Calculated properties

## OsLa6Cl10 in P-1
r2SCAN+rVV10 results
cell volume per atom: 29.3 Å³/atom

## TlCsGeBr4 in I4mm
r2SCAN+rVV10 results
cell volume per atom: 35.9 Å³/atom

## ScCu2Sn2 in I4/mmm
r2SCAN results
cell volume per atom: 19.4 Å³/atom

## AlMn5Ti4 in P4/mmm
r2SCAN results
cell volume per atom: 13.9 Å³/atom

## Np2Ra3N6 in I4/mmm
r2SCAN results
cell volume per atom: 19.7 Å³/atom

## C6H4CuN2O10 in C2/c
r2SCAN+rVV10 results
cell volume per atom: 9.6 Å³/atom
measured: volume 10.21 Å³/atom (293 K, diffraction)

## C17H7BrMnNO4 in P-1
r2SCAN+rVV10 results
cell volume per atom: 11.6 Å³/atom

## Hf3Zr2Sn2 in C2/m
r2SCAN results
cell volume per atom: 22.1 Å³/atom